Calculated properties

| crystal | symmetry | system | observed | method | computed minimum vertical band gap [eV] |
|---|---|---|---|---|---|
| Li2TaNbO6 | R3 | -1.5% uniaxial strain along [0001] | - | HSE06@PBE | 5.543 |
| alpha-anhydrous beryllium sulfate | - | -3% axial strain along [110] at fixed cross-section | - | GGA-PBE | 7.407 |
| cubic strontium titanium trioxide | Pm-3m, cubic | - | smallest direct gap 3.75 eV (perovskite, ellipsometry) | GGA-PBEsol | 2.168 |
| CdZn3O4 | Cm, monoclinic | biaxial ε∥ = +1.2%, (001) plane | CdZn3O4 (alloy, P63mc): band gap 2.46 eV (film, near-band-edge luminescence) | PBE0@PBE | 2.667 |
| InGa3Se4 | P3m1, trigonal | in the InGa3S4 lattice | - | r²SCAN | 1.775 |
| cubic cesium thallium trichloride | Fm-3m, cubic | - | - | HSE06@PBE | 1.742 |
| MgZnO2 | R-3m, rhombohedral | +1% uniaxial strain parallel to [0001] | MgZnO2 (alloy, P63mc): band gap 4.5 eV (film) | LDA | 2.198 |
| zincblende zinc monosulfide | F-43m, cubic | external pressure of 3 GPa | ZnS (β, F-43m) at ambient pressure: band gap 3.6 eV (0 K) | GW (G0W0@PBE) | 3.319 |